PET-OMAD-S+D3(BJ) (machine-learned potential) gives K2NiF4-type Ca₂GeO₄ an atomic volume of 11.4 A^3/atom. Measurements on Ca2GeO4 (Pnma) find a volume of 14.46 Å³/atom (295 K, diffraction).
GGA-PBEsol gives Au₃AsO₆ (Cmmm, no. 65) an atomic volume of 12.8 A^3/atom.
GGA-PBEsol gives Nb₂VW₃ (P4/mmm, no. 123) an atomic volume of 15.7 A^3/atom.
HSE predicts that Ti₂Cu₄Ni₂B (I4/mmm, no. 139) has an atomic volume of 12.1 A^3/atom.